First-principles data

r2SCAN run on Mg2HfZr3N6 (P3m1) finished: rigidity modulus = 127 GPa, Young modulus = 315 GPa
r2SCAN run on Li3TaO4 (P2/c) finished: rigidity modulus = 62 GPa, Young modulus = 153 GPa
r2SCAN+rVV10 run on CdAl2SiN4 (Pc) finished: rigidity modulus = 110 GPa, Young modulus = 279 GPa
r2SCAN run on Cr3Co2SiN (Fd-3m) finished: rigidity modulus = 141 GPa, Young modulus = 342 GPa
r2SCAN+rVV10 run on NaCaSnBrCl4 (P21/c) finished: rigidity modulus = 10 GPa, Young modulus = 24 GPa
r2SCAN+rVV10 run on ZnGaAsS (R3m) finished: rigidity modulus = 42 GPa, Young modulus = 106 GPa
r2SCAN run on Ti4SiN3 (P63/mmc) finished: rigidity modulus = 151 GPa, Young modulus = 371 GPa
r2SCAN+rVV10 run on ferrielectric CuInP2S6 finished: rigidity modulus = 21 GPa, Young modulus = 52 GPa
r2SCAN run on Ir2Pt6BeSi3 (P-4m2) finished: rigidity modulus = 82 GPa, Young modulus = 220 GPa
r2SCAN+rVV10 run on Pd2P3S (C2/c) finished: rigidity modulus = 36 GPa, Young modulus = 96 GPa
r2SCAN run on WRe3C2 (P-6m2) finished: rigidity modulus = 273 GPa, Young modulus = 671 GPa
r2SCAN+D4 run on CdI2-type SiS2 finished: rigidity modulus = 32 GPa, Young modulus = 77 GPa
r2SCAN run on Ag2InGaTe3Se (P1) finished: rigidity modulus = 16 GPa, Young modulus = 42 GPa
r2SCAN+rVV10 run on BaCeSb2 (R-3m) finished: rigidity modulus = 23 GPa, Young modulus = 59 GPa
r2SCAN run on FeCoPt (Imma) finished: rigidity modulus = 84 GPa, Young modulus = 222 GPa
r2SCAN run on Sc6Ni18Ge11 (Immm) finished: rigidity modulus = 72 GPa, Young modulus = 187 GPa
r2SCAN run on ordered LuI0.5Br2.5 (R3m) finished: rigidity modulus = 2 GPa, Young modulus = 6 GPa
r2SCAN run on MnAg2 (P4/nmm) finished: rigidity modulus = 39 GPa, Young modulus = 103 GPa
r2SCAN+rVV10 run on zinc-blende MnTe finished: rigidity modulus = 12 GPa, Young modulus = 32 GPa [lab value: MnTe (F-43m): Young's modulus = 34 GPa (film, nanoindentation on the)]
r2SCAN run on Ra4Ba2Hf5TiO18 (Amm2) finished: rigidity modulus = 103 GPa, Young modulus = 255 GPa
r2SCAN run on YScSe2 (Fd-3m) finished: rigidity modulus = 38 GPa, Young modulus = 98 GPa
r2SCAN run on PdPt4S5 (P42/m) finished: rigidity modulus = 33 GPa, Young modulus = 91 GPa
r2SCAN run on PdCdAs (I4/mmm) finished: rigidity modulus = 26 GPa, Young modulus = 72 GPa
r2SCAN run on CrTiN2 (I41/amd) finished: rigidity modulus = 189 GPa, Young modulus = 461 GPa
r2SCAN run on Ag4Zn (I4/m) finished: rigidity modulus = 24 GPa, Young modulus = 66 GPa
r2SCAN+rVV10 run on La4Mg2N4S (P-3m1) finished: rigidity modulus = 66 GPa, Young modulus = 166 GPa
r2SCAN+U run on FeAlF5 (Cmcm) finished: rigidity modulus = 47 GPa, Young modulus = 123 GPa
r2SCAN run on Ta4WSi3 (I4/mcm) finished: rigidity modulus = 134 GPa, Young modulus = 339 GPa
r2SCAN+U run on SrMn(CO3)2 (P63/m) finished: rigidity modulus = 24 GPa, Young modulus = 65 GPa
r2SCAN run on Si3B3O9N (P-6c2) finished: rigidity modulus = 56 GPa, Young modulus = 144 GPa
r2SCAN+U run on RbCuO (R-3c) finished: rigidity modulus = 7 GPa, Young modulus = 19 GPa
r2SCAN+rVV10 run on CdBe4Te5 (P-4m2) finished: rigidity modulus = 32 GPa, Young modulus = 82 GPa